DFT results

Task: estimate the MACE-MPA-0 (machine-learned potential) result for TiPt3In2 (P4/mmm) (remark: doubtful: it relaxed to a cell whose proportions differ from the given one's by over 8%; without LO-TO splitting).
Answer: maximum zone-center phonon frequency (no LO-TO splitting) 215 cm-1

Task: estimate the HISS result for YNbO4 (yttrium niobium oxide) (P2/c) (remark: without LO-TO splitting).
Answer: maximum zone-center phonon frequency (no LO-TO splitting) 849 cm-1
Experiment gives YNbO4 (M fergusonite (monoclinic), C2/c) a highest zone-centre phonon of 815 cm⁻¹ (powder, Raman-active modes only, Raman spectroscopy).

Q: What does DFT-r2SCAN give for HfZrN2O (I4mm) (under 6 GPa pressure) (remark: without LO-TO splitting)?
A: The maximum zone-center phonon frequency (no LO-TO splitting) is 825 cm-1.

Task: estimate the optB88-vdW result for HfTeH2 (R3m) (remark: without LO-TO splitting).
Answer: maximum zone-center phonon frequency (no LO-TO splitting) 1272 cm-1

Q: What does DFT-PBEsol give for PbSi4C5 (I-4) (remark: without LO-TO splitting)?
A: The maximum zone-center phonon frequency (no LO-TO splitting) is 808 cm-1.

Task: estimate the BEEF-vdW result for CsLaMo2O8 (cesium lanthanum molybdenum oxide) (P-3m1) (remark: without LO-TO splitting).
Answer: maximum zone-center phonon frequency (no LO-TO splitting) 911 cm-1

Q: What does DFT-r2SCAN give for TiNi4Pt intermetallic (F-43m) (remark: without LO-TO splitting)?
A: The maximum zone-center phonon frequency (no LO-TO splitting) is 424 cm-1.

Q: What does DFT-HSE06 give for Y2Zn2Te (yttrium zinc telluride) (P-6m2) (remark: without LO-TO splitting)?
A: The maximum zone-center phonon frequency (no LO-TO splitting) is 205 cm-1.

Q: What does r2SCAN+D3(BJ) give for HfSn2S6 (hafnium tin sulfide) (R-3) (remark: without LO-TO splitting)?
A: The maximum zone-center phonon frequency (no LO-TO splitting) is 331 cm-1.

Task: estimate the MACE-MPA-0 (machine-learned potential) result for antiperovskite Sr3SnO (remark: without LO-TO splitting).
Answer: maximum zone-center phonon frequency (no LO-TO splitting) 218 cm-1

Q: What does PET-OMat-S (machine-learned potential) give for La2AuAg3 intermetallic (Pmm2) (under 1 GPa pressure) (remark: without LO-TO splitting)?
A: The maximum zone-center phonon frequency (no LO-TO splitting) is 160 cm-1.

Q: What does DFT (LDA) give for rock-salt TiC (Fm-3m) (remark: without LO-TO splitting)?
A: The maximum zone-center phonon frequency (no LO-TO splitting) is 554 cm-1.

Task: estimate the DFT-HSE06 result for B2 TiRu (remark: without LO-TO splitting).
Answer: maximum zone-center phonon frequency (no LO-TO splitting) 232 cm-1

Task: estimate the DFT-PBEsol result for wolframite NiWO4 (remark: not the ground state; without LO-TO splitting).
Answer: maximum zone-center phonon frequency (no LO-TO splitting) 829 cm-1
In the lab, NiWO4 (P2/c) shows a highest zone-centre phonon of 890 cm⁻¹ (wolframite, monoclinic P2/c, powder, Raman spectroscopy).

Q: What does DFT-HSE06 give for Cd2Zn3S4Se (I-4m2) (remark: without LO-TO splitting)?
A: The maximum zone-center phonon frequency (no LO-TO splitting) is 318 cm-1.

Task: estimate the DFT-r2SCAN result for Tl3VO4 (thallium vanadium oxide) (Imm2) (ε = +1.5% along [100], all other strain components zero) (remark: without LO-TO splitting).
Answer: maximum zone-center phonon frequency (no LO-TO splitting) 830 cm-1

Task: estimate the PET-OMAD-S (machine-learned potential) result for As2GaN3 (P3m1) (remark: without LO-TO splitting).
Answer: maximum zone-center phonon frequency (no LO-TO splitting) 811 cm-1

Q: What does PET-OMat-S (machine-learned potential) give for SrCaBr2 (strontium calcium bromide) (R-3m) (remark: without LO-TO splitting)?
A: The maximum zone-center phonon frequency (no LO-TO splitting) is 154 cm-1.

Q: What does PET-OMat-S (machine-learned potential) give for PtAg intermetallic (Pm-3m) (remark: without LO-TO splitting)?
A: The maximum zone-center phonon frequency (no LO-TO splitting) is 165 cm-1.

Task: estimate the DFT-r2SCAN result for MoTiAl2 intermetallic (P4/mmm) (remark: doubtful: differences from other cells or methods may come from unequal k-meshes, smearings or other settings; without LO-TO splitting).
Answer: maximum zone-center phonon frequency (no LO-TO splitting) 362 cm-1

Task: estimate the HISS result for anti-CdI2-type Ti2O (uniaxially strained by +2% along [1-100]) (remark: without LO-TO splitting).
Answer: maximum zone-center phonon frequency (no LO-TO splitting) 508 cm-1

Q: What does EAM (force field) give for Ag5Cu3 (P4/mmm) (-1.5% uniaxial strain along [110]) (remark: without LO-TO splitting)?
A: The maximum zone-center phonon frequency (no LO-TO splitting) is 236 cm-1.

Task: estimate the DFT-r2SCAN result for YSc2In2N5 (yttrium scandium indium nitride) (Cm) (remark: without LO-TO splitting).
Answer: maximum zone-center phonon frequency (no LO-TO splitting) 606 cm-1

Q: What does DFT-PBEsol give for Gd3Na2InS6 (gadolinium sodium indium sulfide) (C2/m) (remark: without LO-TO splitting)?
A: The maximum zone-center phonon frequency (no LO-TO splitting) is 255 cm-1.